Simulation summary

Th3NbSn4Ge [#63]; r²SCAN; ΔHf -0.58 eV per atom
CsK4CuSb2 [R-3m]; HSE06; computed band-gap energy 1.57 eV
double perovskite Cs2LiLuCl6; an estimate of Ce³⁺'s light (PBEsol ΔSCF and a learned potential's force constants, scaled to measurement); estimated Ce³⁺ 5d–4f photoluminescence (PL) energy 3.50 eV
Tl2Zn2Pt3S6 [#166]; r²SCAN+rVV10; ΔHf -0.61 eV per atom
thorite (thorium orthosilicate); r²SCAN; ΔHf -3.63 eV per atom [experiment: formation enthalpy = -2117.5 kJ/mol (thorite, 298.15 K)]
Ta3MoCN3 [#44]; r²SCAN+rVV10; ΔHf -1.09 eV per atom
Mn2Pt3O8 [C2/m]; r²SCAN+U+rVV10; net magnetization 0.00 μB per atom
2H-molybdenum diselenide; r²SCAN+D4; D_calc 6.61 g/cc; formation energy with respect to competing phases -232 meV per atom [experiment: density = 6.9 g/cm³ (2H)]